{"formula": "CaCu3O4", "sg": "Pm-3n", "xc": "PBEsol+U", "electronic permittivity": 10.4, "ionic permittivity": 4.07, "refractive index": 3.23, "birefringence": 0.000, "reflectance below the gap": 0.278, "electronic polarisability [Å³ per formula unit]": 15.5}
{"formula": "SiS2", "sg": "P2_1/c, #14", "xc": "DFT-HSE06", "electronic permittivity": 4.24, "refractive index": 2.06, "birefringence": 0.255, "reflectance below the gap": 0.120, "electronic polarisability [Å³ per formula unit]": 8.52}
{"formula": "Ag2Ba3Te4", "sg": "C2/m, #12", "xc": "DFT-HSE06", "electronic permittivity": 6.80, "refractive index": 2.61, "birefringence": 0.059, "reflectance below the gap": 0.199, "electronic polarisability [Å³ per formula unit]": 48.8}
{"formula": "FeGaIrO6", "sg": "P-31c", "xc": "DFT-HSE06", "electronic permittivity": 9.72, "refractive index": 3.12, "birefringence": 0.094, "reflectance below the gap": 0.265, "electronic polarisability [Å³ per formula unit]": 16.6}
{"formula": "Tb2O2S", "sg": "P-3m1, #164", "xc": "DFT-HSE06", "electronic permittivity": 4.60, "refractive index": 2.15, "birefringence": 0.008, "reflectance below the gap": 0.133, "electronic polarisability [Å³ per formula unit]": 10.8}
{"formula": "ZrMnMgS4", "sg": "Imma, #74", "xc": "DFT-HSE06", "electronic permittivity": 6.08, "refractive index": 2.46, "birefringence": 0.224, "reflectance below the gap": 0.179, "electronic polarisability [Å³ per formula unit]": 22.6}
{"formula": "CrNiNa2F7", "sg": "Imma, #74", "xc": "DFT-HSE06", "electronic permittivity": 2.14, "refractive index": 1.46, "birefringence": 0.019, "reflectance below the gap": 0.035, "electronic polarisability [Å³ per formula unit]": 8.90}
{"formula": "arsenopyrite-type FeAsTe", "xc": "DFT-r2SCAN", "electronic permittivity": 21.4, "ionic permittivity": 9.33, "refractive index": 4.62, "birefringence": 0.340, "reflectance below the gap": 0.415, "electronic polarisability [Å³ per formula unit]": 11.2}
{"formula": "MgY6Si2S14", "sg": "P3, #143", "xc": "DFT-HSE06", "electronic permittivity": 6.14, "refractive index": 2.48, "birefringence": 0.017, "reflectance below the gap": 0.180, "electronic polarisability [Å³ per formula unit]": 72.2}
{"formula": "delafossite FeAgO2", "sg": "R-3m, #166", "xc": "r2SCAN+U and HSE06", "electronic permittivity": 6.12, "ionic permittivity": 7.36, "refractive index": 2.47, "birefringence": 0.133, "reflectance below the gap": 0.180, "electronic polarisability [Å³ per formula unit]": 7.51}
{"formula": "La2SrSe4", "sg": "I-42d, #122", "xc": "DFT-HSE06", "electronic permittivity": 7.14, "refractive index": 2.67, "birefringence": 0.018, "reflectance below the gap": 0.207, "electronic polarisability [Å³ per formula unit]": 30.4}
{"formula": "delta-Y2Si2O7", "sg": "Pnma, #62", "measured": "Y2Si2O7 (phase not stated): refractive index 1.731 (at 589 nm, least principal value)", "xc": "DFT-r2SCAN", "electronic permittivity": 3.12, "ionic permittivity": 6.57, "refractive index": 1.77, "birefringence": 0.012, "reflectance below the gap": 0.077, "electronic polarisability [Å³ per formula unit]": 13.9}
{"formula": "diopside (MgCaSi2O6)", "measured": "refractive index 1.685 (diopside, at 589 nm, mean of highest and lowest indices), size of the birefringence 0.03 (diopside, single crystal, at 589 nm, natural mineral, gamma minus alpha)", "xc": "DFT-HSE06", "electronic permittivity": 2.78, "refractive index": 1.67, "birefringence": 0.034, "reflectance below the gap": 0.063, "electronic polarisability [Å³ per formula unit]": 9.77}
{"formula": "NbBiSrO6", "sg": "P-31c, #163", "xc": "DFT-r2SCAN", "electronic permittivity": 4.45, "ionic permittivity": 14.9, "refractive index": 2.11, "birefringence": 0.500, "reflectance below the gap": 0.127, "electronic polarisability [Å³ per formula unit]": 17.6}
{"formula": "CrBa2O3F", "sg": "P4/nmm, #129", "xc": "DFT-HSE06", "electronic permittivity": 3.73, "refractive index": 1.93, "birefringence": 0.089, "reflectance below the gap": 0.101, "electronic polarisability [Å³ per formula unit]": 12.4}
{"formula": "PdAs2O6", "sg": "P-31m, #162", "xc": "PBEsol+U", "electronic permittivity": 5.82, "ionic permittivity": 5.74, "refractive index": 2.41, "birefringence": 0.033, "reflectance below the gap": 0.171, "electronic polarisability [Å³ per formula unit]": 14.0}
{"formula": "PtMgBi2O6", "sg": "P2_1/c, #14", "xc": "DFT-r2SCAN", "electronic permittivity": 6.55, "ionic permittivity": 20.4, "refractive index": 2.56, "birefringence": 0.289, "reflectance below the gap": 0.192, "electronic polarisability [Å³ per formula unit]": 19.5}
{"formula": "TiS3", "sg": "P2_1/m, #11", "xc": "r2SCAN and r2SCAN+rVV10", "electronic permittivity": 9.71, "ionic permittivity": 3.79, "refractive index": 3.12, "birefringence": 1.048, "reflectance below the gap": 0.264, "electronic polarisability [Å³ per formula unit]": 13.2}
{"formula": "BeHgTe2", "sg": "Pmc2_1, #26", "xc": "r2SCAN and r2SCAN+rVV10", "electronic permittivity": 9.27, "ionic permittivity": 4.33, "refractive index": 3.04, "birefringence": 0.113, "reflectance below the gap": 0.255, "electronic polarisability [Å³ per formula unit]": 19.5}
{"formula": "WO2(SeO3)", "sg": "Cc", "xc": "DFT-r2SCAN", "electronic permittivity": 4.42, "ionic permittivity": 25.4, "refractive index": 2.10, "birefringence": 0.330, "reflectance below the gap": 0.126, "electronic polarisability [Å³ per formula unit]": 12.4}
{"formula": "rhombohedral B4C", "measured": "refractive index 3.231 (trigonal, at 589 nm)", "xc": "DFT-r2SCAN", "electronic permittivity": 7.84, "ionic permittivity": 0.90, "refractive index": 2.80, "birefringence": 0.282, "reflectance below the gap": 0.224, "electronic polarisability [Å³ per formula unit]": 6.12}
{"formula": "BaSb2B4O12", "sg": "C2/c", "xc": "DFT-HSE06", "electronic permittivity": 2.97, "refractive index": 1.72, "birefringence": 0.090, "reflectance below the gap": 0.071, "electronic polarisability [Å³ per formula unit]": 21.2}
{"formula": "K2C6O4Br2·2H2O", "sg": "P2_1/c, #14", "xc": "r2SCAN and r2SCAN+rVV10", "electronic permittivity": 3.09, "ionic permittivity": 2.71, "refractive index": 1.76, "birefringence": 0.209, "reflectance below the gap": 0.076, "electronic polarisability [Å³ per formula unit]": 25.3}
{"formula": "K2NaCo(CN)6", "sg": "P21/c", "xc": "DFT-HSE06", "electronic permittivity": 2.39, "refractive index": 1.55, "birefringence": 0.015, "reflectance below the gap": 0.046, "electronic polarisability [Å³ per formula unit]": 20.4}
{"formula": "Ti2Ga2O7", "sg": "P2_1/c, #14", "xc": "DFT-HSE06", "electronic permittivity": 3.70, "refractive index": 1.92, "birefringence": 0.090, "reflectance below the gap": 0.100, "electronic polarisability [Å³ per formula unit]": 15.6}
{"formula": "SnP2S6", "sg": "R3, #146", "measured": "electronic permittivity 4.551 (single crystal, along c, constant term A)", "xc": "DFT-HSE06", "electronic permittivity": 5.84, "refractive index": 2.42, "birefringence": 0.440, "reflectance below the gap": 0.172, "electronic polarisability [Å³ per formula unit]": 30.0}
{"formula": "Sr3Sb2Te2S4", "sg": "R-3m, #166", "xc": "DFT-HSE06", "electronic permittivity": 9.06, "refractive index": 3.01, "birefringence": 0.742, "reflectance below the gap": 0.251, "electronic polarisability [Å³ per formula unit]": 54.8}
{"formula": "FeSr2AsO6", "sg": "Fm-3m, #225", "xc": "DFT-HSE06", "electronic permittivity": 4.53, "refractive index": 2.13, "birefringence": 0.000, "reflectance below the gap": 0.130, "electronic polarisability [Å³ per formula unit]": 14.7}
{"formula": "MoBi3O7", "sg": "C2, #5", "xc": "r2SCAN+U and HSE06", "remark": "has imaginary modes", "electronic permittivity": 6.30, "refractive index": 2.51, "birefringence": 0.155, "reflectance below the gap": 0.185, "electronic polarisability [Å³ per formula unit]": 24.9, "highest polar longitudinal frequency [cm-1]": 802}
{"formula": "Ti6O13H2", "sg": "C2/m, #12", "xc": "DFT-r2SCAN", "electronic permittivity": 4.62, "ionic permittivity": 16.1, "refractive index": 2.15, "birefringence": 0.149, "reflectance below the gap": 0.133, "electronic polarisability [Å³ per formula unit]": 33.2}
{"formula": "ZrLaSbO6", "sg": "P-31c, #163", "xc": "DFT-r2SCAN", "electronic permittivity": 3.88, "ionic permittivity": 14.3, "refractive index": 1.97, "birefringence": 0.136, "reflectance below the gap": 0.107, "electronic polarisability [Å³ per formula unit]": 15.3}
{"formula": "LaSbS3", "sg": "P21/c", "xc": "DFT-HSE06", "electronic permittivity": 6.68, "refractive index": 2.59, "birefringence": 0.108, "reflectance below the gap": 0.196, "electronic polarisability [Å³ per formula unit]": 20.1}